First-principles data

## trigonal Mg3H4O5 (#164), uniaxial strain ∥ [1-100]: +1.6%
MACE-MPA-0+D3(BJ) (machine-learned potential) results
mean atomic volume: 8.4 A^3/atom

## trigonal PtFe2 intermetallic (#164)
SevenNet-l3i5 (machine-learned potential) results
mean atomic volume: 12.4 A^3/atom

## tetragonal Cu4OCl2 (#139), at p = 9 GPa
GFN1-xTB (tight binding) results
remark: doubtful: it relaxed to a cell whose proportions differ from the given one's by over 8%
mean atomic volume: 14.0 A^3/atom

## monoclinic NbS2Cl2 (#12)
r²SCAN+D3(BJ) results
mean atomic volume: 21.5 A^3/atom
expt.: volume = 21.75 Å³/atom (diffraction)

## monoclinic MoPAs (#8), uniaxial strain ∥ [100]: +2.4%
PBEsol results
mean atomic volume: 15.7 A^3/atom

## orthorhombic tantalum vanadium carbide (Ta2VC3) (#71)
PBE results
mean atomic volume: 10.6 A^3/atom

## monoclinic Hf3Zr3CN5 (#10)
r²SCAN+rVV10 results
mean atomic volume: 11.9 A^3/atom

## monoclinic lanthanum lutetium fluoride (LaLuF6) (#10)
SevenNet-l3i5 (machine-learned potential) results
mean atomic volume: 15.9 A^3/atom